Simulation summary

r2SCAN+rVV10 run on Si2GeSn [P-4m2] finished: heat of formation = 0.13 eV/atom
SCAN+rVV10 run on Ba2In2O5 [P4/mmm] finished: conduction-band effective mass = 0.21 mₑ
HLE16 run on K4Se3S [P3m1] finished: computed bandgap = 1.91 eV
r2SCAN meta-GGA run on LaAu5 [P4/mmm] finished: ρ0 × λ (∥ c) = 14.59 10⁻¹⁶ Ω m²
r2SCAN meta-GGA run on YLu3Zr2P6 [Amm2], -0.75% equibiaxial strain in (010) finished: unit cell dimension a = 5.415 Å, unit-cell parameter b = 5.466 Å, lattice constant c = 16.22 Å, theoretical density = 6.793 g/cm^3, average nearest-neighbor distance = 2.674 Å, shortest bond length from Lu to its first coordination sphere = 2.681 Å
DFT (PBEsol) run on MgSc3O [Pm-3m] finished: lowest q = 0 optical phonon frequency ν_opt (minus sign if imaginary) = 200.7 cm^-1
HSE06 hybrid DFT run on AgHg2AlSe4 [I-42m] finished: heat of formation = -0.54 eV/atom
DFT (PBEsol) run on InAl5P3Sb3 [P3m1] finished: C44 = 27.15 GPa, ν (Hill average) = 0.287, Vickers hardness HV from an empirical formula = 4.556 GPa, polycrystalline longitudinal sound velocity = 5.110 km/s, transverse elastic wave velocity in the polycrystal = 2.792 km/s, θD from the mean sound velocity = 315.7 K
DFT-LDA run on Ga2O3 [R-3], with the lattice vectors of Al2O3 finished: computed minimum vertical band gap = 4.273 eV [measured: unstrained Ga2O3 (β, C2/m): smallest direct gap = 4.9 eV (ARPES)]
DFT-LDA run on InGaAl3Sb5 [Imm2] finished: conduction-band effective mass = 0.06 mₑ
MS-PBEl run on Pb3O4 [Pbam] finished: computed minimum vertical band gap = 1.738 eV
r2SCAN+D3(BJ) run on RbLiGeF6 [P312] finished: conduction-band effective mass = 0.66 mₑ
DFT (PBEsol) run on BaSr3S4 [P4/mmm] finished: reciprocal of the direction-averaged inverse hole effective mass = 0.512 mₑ, modulus of rigidity (Hill average) = 31.49 GPa, E_Hill = 78.34 GPa, C11 = 90.33 GPa, C12 = 44.42 GPa
MACE-MPA-0 (machine-learned potential) run on Ba2SbO6 [Fm-3m] finished: C11 = 41.41 GPa, C12 = 25.96 GPa, C44 = -11.44 GPa
DFT (PBEsol) run on CaLa2Ir [R3m], P = 4 GPa finished: computed bandgap = 0.00 eV
DFT (PBEsol) run on NiInCu2 [I-4m2] finished: C13 = 141.2 GPa, C33 = 169.3 GPa, C44 = 75.01 GPa, ħω_p (directional average) = 7.198 eV, free-carrier plasma energy in the ab plane = 6.835 eV, c-axis unscreened plasma energy = 7.875 eV
PET-MAD-S 1.6 (machine-learned potential) run on Zr3Ge3N8 [R-3m] finished: C44 = 73.69 GPa, ν (Hill average) = 0.333, polycrystalline longitudinal sound velocity = 7.233 km/s, transverse elastic wave velocity in the polycrystal = 3.622 km/s, θD from the mean sound velocity = 531.3 K
PBEsol+DMFT run on Ta5Rh [P4/mmm] finished: largest paramagnetic-state d-shell local moment at long times = 0.045 Bohr magnetons, highest instantaneous on-site magnetic moment of the d electrons = 1.258 Bohr magnetons, quasiparticle mass enhancement factor m*/mb = 1.013
DFT (PBEsol) run on BaLaAl2O6 [Fm-3m] finished: computed bandgap = 0.00 eV
optB88-vdW run on Li2TeIBr5 [Cm], +2% strain applied along the [100] axis finished: energy relative to the unstrained structure = 1.172 meV/atom, stress along the uniaxial loading direction (positive for tension) = 0.629 GPa
HSE06 hybrid DFT run on MgCN2 [R-3m], -2.4% strain applied along the [11-20] axis finished: mean atomic volume = 10.7 Å³ per atom
HSE06 hybrid DFT run on Na4BaP2 [R-3m] finished: computed bandgap = 1.57 eV
r2SCAN+rVV10 run on IrNiCu4 [P4/mmm] finished: density of states within about 0.2 eV of the Fermi energy = 0.746 states/eV per atom
rVV10 run on AgF [I4/mmm] finished: computed bandgap = 0.00 eV [measured: AgF (rocksalt, Fm-3m): band gap = 2.8 eV (indirect)]
r2SCAN meta-GGA run on HfGe2 [Cmcm], +1.5% equibiaxial strain in (001) finished: mean atomic volume = 18.1 Å³ per atom [measured: unstrained HfGe2 (Cmcm): volume = 18.03 Å³/atom (diffraction)]
DFT (PBEsol) run on BaMgBiBr [R-3m] finished: bulk elastic modulus = 30 GPa
HSE06+D3(BJ) run on Cu2SbPS8 [C2] finished: bulk elastic modulus = 21 GPa
HSE06 hybrid DFT run on FeRh2In [P4/mmm], -4.5% strain along [100], no Poisson relaxation finished: density of states within about 0.2 eV of the Fermi energy = 0.226 states/eV per atom, DOS spin polarization near EF = 15.05 %, largest single-site spin moment (m_max) = 3.716 Bohr magnetons, energy relative to the unstrained structure = 31.33 meV/atom, stress along the uniaxial loading direction (positive for tension) = -15.38 GPa
EAM (force field) run on Zr3Ni [P4/mmm] finished: bulk elastic modulus = 108 GPa
DD-r2SCANH run on GaAlPSb [Pmc21] finished: computed minimum vertical band gap = 1.007 eV
MACE-MPA-0 (machine-learned potential) run on TeSeO4 [Ima2] finished: heat of formation = -1.07 eV/atom
r2SCAN meta-GGA run on Ta2MoWC2 [P3m1] finished: theoretical density = 14.04 g/cm^3, average nearest-neighbor distance = 2.143 Å, unit cell dimension a = 3.086 Å, lattice constant c = 9.549 Å, mean distance between the molybdenum site and the 3 closest atoms = 2.131 Å